Simulation summary

* tantalum(IV) carbide in P63/mmc: SCAN mean atomic volume 13 Å³/atom; vs measured: TaC (Fm-3m): volume = 11.04 Å³/atom (diffraction)
* bismuth orthotantalate in I41/amd: DFT-PBE mean atomic volume 16 Å³/atom; vs measured: BiTaO4 (Pnna): volume = 13.72 Å³/atom (diffraction)
* ordered InP0.75As0.25 in R-3m, biaxially strained by -2.4% in the (10-10) plane: GFN1-xTB (tight binding) mean atomic volume 19 Å³/atom
* lithium bismuthate in R-3c: SevenNet-0 (machine-learned potential) mean atomic volume 13 Å³/atom
* Si3C5 in P-43m: GFN1-xTB (tight binding) mean atomic volume 10 Å³/atom
* ordered Ta0.5Nb0.5N in P-3m1, P-3m1 ordering, 25% unlike pairs: DFT-PBEsol mean atomic volume 10 Å³/atom
* TiTaN2 in P-3m1, under 15 GPa pressure: DFT-PBEsol mean atomic volume 10 Å³/atom
* PdNiSi2 in Pmc21, -0.8% [100] uniaxial strain: DFT-PBEsol mean atomic volume 13 Å³/atom
* Ti2P4S in P-6m2: DFT-PBE mean atomic volume 22 Å³/atom
* germanium(II) iodide in P42/mnm: DFT-PBE mean atomic volume 38 Å³/atom; vs measured: GeI2 (P-6m2): volume = 32.94 Å³/atom (diffraction)
* zinc tin nitride in P-6m2: vdW-DF-cx mean atomic volume 15 Å³/atom
* VGe2Sb in R3m, biaxially strained by +3.6% in the (0001) plane: DFT (LDA) mean atomic volume 20 Å³/atom
* ε-Hf3N2, -2% [0001] uniaxial strain: MACE-MPA-0 (machine-learned potential) mean atomic volume 14 Å³/atom
* CoNiF4 in P21/c, -2.25% [010] uniaxial strain: DFT-PBEsol mean atomic volume 11 Å³/atom
* ordered Ge0.25Si0.75O2 in C2, biaxially strained by +0.8% in the (001) plane: rigid-ion Morse (force field) mean atomic volume 15 Å³/atom
* ordered Sn0.1Si0.4Ge0.5 in Cm, +2.4% [001] uniaxial strain: GFN1-xTB (tight binding) mean atomic volume 24 Å³/atom
* B2Al2N3P in Pm: MACE-MPA-0 (machine-learned potential) mean atomic volume 10 Å³/atom
* berthierite (FeSb2S4), biaxially strained by +2.4% in the (001) plane: DFT (r2SCAN) mean atomic volume 21 Å³/atom; vs measured: unstrained FeSb2S4 (Pnma): volume = 21.77 Å³/atom (diffraction)
* Ta5C3Si2 in C2/m, at 3 GPa: DFT (r2SCAN) mean atomic volume 13 Å³/atom
* HfPtSi in Pnma, +1% biaxial strain in the (001) plane: DFT-PBEsol mean atomic volume 16 Å³/atom; vs measured: unstrained HfPtSi (Pnma): volume = 15.91 Å³/atom (diffraction)
* ordered CdS0.5Se0.5 in P-4m2: DFT-PBEsol mean atomic volume 26 Å³/atom
* Ga2AlP3 in Imm2: rSCAN mean atomic volume 20 Å³/atom
* K3Ni2O4 in Cmcm: PBE+U mean atomic volume 17 Å³/atom; vs measured: volume = 16.02 Å³/atom (diffraction)
* AgS in F-43m: DFT (LDA) mean atomic volume 21 Å³/atom
* Mg2Cu3O5 in Imm2: MACE-MPA-0 (machine-learned potential) mean atomic volume 11 Å³/atom
* CdMg3O4 in P-4m2: MACE-MPA-0 (machine-learned potential) mean atomic volume 13 Å³/atom
* AgCu2Sn in P-6m2: DFT (LDA) mean atomic volume 17 Å³/atom
* ordered Cd0.5Hg0.5Te in P3m1, +0.5% [11-20] uniaxial strain: DFT-PBEsol mean atomic volume 34 Å³/atom
* CoNi3Si8 in Cmmm, +1.6% [010] uniaxial strain: DFT-PBEsol mean atomic volume 13 Å³/atom
* InAlO3 in P63/mmc, at 3 GPa: PET-OMat-S (machine-learned potential) mean atomic volume 11 Å³/atom
* Zr2VRu3Si3 in Amm2, biaxially strained by +2.4% in the (001) plane: DFT-PBE mean atomic volume 16 Å³/atom
* h-BN in P63/mmc, +1.5% biaxial strain in the (0001) plane: DFT (LDA) mean atomic volume 9 Å³/atom; vs measured: unstrained BN (P63/mmc): volume = 9.04 Å³/atom (diffraction)